Calculated properties

When monoclinic PbPd(CN)4 (P2/c) is calculated with r2SCAN+rVV10, the lowest optical vibration at Γ is 27 cm⁻¹ and the highest vibration at Γ, with the longitudinal shift is 2226 cm⁻¹.
When rhombohedral indium sulfide (R3m) is calculated with optB86b-vdW, the net magnetic moment is 0.00 μB/atom.
When Ca2TiO4 (P21/c) is calculated with DFT-r2SCAN, the density is 3.67 g/cm³, the energy above competing phases is 24 meV/atom and the cohesive energy is 6.25 eV/atom.
When Zr2CAs (P63/mmc) is calculated with DFT-r2SCAN, the density is 6.78 g/cm³, the energy above competing phases is 29 meV/atom, the cohesive energy is 6.60 eV/atom and the states at Fermi level is 0.52 per eV per atom.
We ran DFT-r2SCAN on cubic Li7Zn5Ge3 (P-43m) and found that its least plasma energy over polarisations is 4.89 eV, its share of sunlight that a flat surface absorbs is 44 %, its plasmonic quality −ε1/ε2 at 633 nm is 0.66, its reflectance at 633 nm is 50 %, its transmittance of daylight through a film 10 nm thick is 65 % and its contrast of the reflectance between polarisations at 633 nm is 0 points.
We ran r2SCAN+rVV10 on orthorhombic tin monoxide (Pca2_1) (remark: without LO-TO splitting) and found that its highest zone-center phonon frequency is 534 cm-1.
We ran r2SCAN+rVV10 on tetragonal Cs2MgH4 (I4/mmm) and found that its net magnetic moment is 0.00 μB/atom.
When SrS4O13 (P1) (no spin) is calculated with r2SCAN+rVV10, the computed band gap is 5.73 eV.
When hexagonal TiNbAl (P6_3/mmc) is calculated with DFT-r2SCAN, the volume is 16.7 Å³/atom.
We ran DFT-PBEsol on LaNi4Be (P-6m2) and found that its density is 7.97 g/cm³ and its states at Fermi level is 0.67 per eV per atom.
We ran r2SCAN+rVV10 on cubic cesium hexafluorotitanate (Fm-3m) and found that its volume is 19.6 Å³/atom. When Cs2TiF6 (P-3m1) is measured, the volume is 18.59 Å³/atom (295 K, diffraction).
When rhombohedral potassium lutetium sulfide (R-3m) is calculated with DFT-HSE06, the formation energy is -2.04 eV/atom.